ZrSi₅N₈ in I-4 by GFN1-xTB (tight binding) → isotropic shear modulus μ (Hill approximation) 59.37 GPa, Young's modulus (Voigt–Reuss–Hill average) 161.6 GPa, elastic stiffness coefficient c11 249.4 GPa, elastic stiffness coefficient c12 183.8 GPa, elastic stiffness coefficient c13 160.8 GPa
Hf₂Ti₂CrC₅ in R-3m, under biaxial strain of +1% in the (0001) plane by PET-OMat-S (machine-learned potential) → total energy per atom referenced to zero strain 3.174 meV per atom, average in-plane stress (σ_xx + σ_yy)/2 (tensile > 0) 4.728 GPa
LaSb₂As₃ in P-6m2 by PET-OMAD-S (machine-learned potential) → frequency of the lowest Γ-point optical mode (negative values denote imaginary frequencies) 49.12 1/cm
PbCdSeTe in R3m, -3% uniaxial strain along [11-20] by SevenNet-0 (machine-learned potential) → total energy per atom referenced to zero strain -6.359 meV per atom, stress along the uniaxial loading direction (positive for tension) 0.055 GPa
FeSi-type RuSi in P2₁3 by MACE-MPA-0 (machine-learned potential) → cell volume per atom 13 Å^3/atom
ordered Ca₀.₅Sr₀.₅TiO₃ in Pmm2 by mBJ → computed electronic band gap 3.0 eV
HfTaNb2N4 in P2/m, at 7.5 GPa by DFT-PBE → DOS near E_F (about ±0.2 eV) 0.393 states/eV per atom
Si₆GeSn₅ in Cm by DFT-PBEsol → shortest center-to-vertex distance in the Sn coordination polyhedron 2.569 Å, longest Sn bond length in the first coordination shell 2.834 Å
PdNiGe2 in Pmn21, +1% uniaxial strain along [001], other dimensions held by DFT-PBE → mean nearest-neighbour distance 2.446 Å, shortest center-to-vertex distance in the Ni coordination polyhedron 2.457 Å, longest Ni bond length in the first coordination shell 2.948 Å
Sc₅InN₆ in C2/m by PBE0+D3(BJ)-ATM → computed electronic band gap 2.3 eV
ordered W₀.₂₅Mo₀.₇₅SSe in P3m1, under biaxial strain of +1% in the (0001) plane by PBE+D3(BJ) → effective mass of electrons 0.60 m0
YAgSTe in Pmm2, lattice fixed to that of ScAgSTe by DFT-r2SCAN → mean nearest-neighbour distance 2.619 Å, Y-site bond length averaged over the 2 nearest neighbours 2.538 Å
Ag by DFT-PBE → bulk modulus K 91 GPa; vs measured: bulk modulus 100 GPa (fcc, commercial purity)
ordered Cd₀.₆Hg₀.₄S₀.₆Se₀.₄ in R3m, -1.5% equibiaxial strain in (0001), other strain components zero by DFT-r2SCAN → frequency of the lowest Γ-point optical mode (negative values denote imaginary frequencies) 13.32 1/cm
ordered Ge₀.₃₇₅Si₀.₆₂₅ in Amm2, under uniaxial strain of -2.4% in the [010] direction, other dimensions fixed by DFT-PBEsol → total energy per atom referenced to zero strain 6.725 meV per atom, stress along the uniaxial loading direction (positive for tension) -4.308 GPa
Zr3Mo2AlN6 in P3m1 by DFT-PBE → computed electronic band gap 0.0 eV
InSbTe₃, 2D sheet by DFT-PBE (remark: doubtful) → DOS near E_F (about ±0.2 eV) 0.072 states/eV per atom
Zn₄AlVO₈ in P2/m by DFT-PBE → formation energy from the elements -1.8 eV atom⁻¹
La₄NiCo₂O₁₀ in I4/mmm by DFT-r2SCAN → magnetization M 0.1 μB per atom
Hf₃Zr₄Sn in Pmm2 by DFT (LDA) → DOS near E_F (about ±0.2 eV) 0.991 states/eV per atom
rock-salt CsCl, +1% axial strain in the [111] direction by CHGNet 0.3.0 (machine-learned potential) → total energy per atom referenced to zero strain 0.155 meV per atom, stress along the uniaxial loading direction (positive for tension) 0.112 GPa
MoSi₂ in Fm-3m by WC → cell volume per atom 17 Å^3/atom; vs measured: MoSi2 (I4/mmm): volume 13.42 Å³/atom (diffraction)
ordered GaTe₀.₅Se₀.₂₅S₀.₂₅ in Pm by MACE-MPA-0 (machine-learned potential) → bulk modulus K 34 GPa
TaMoCN in P3m1 by optB86b-vdW → computed electronic band gap 0.0 eV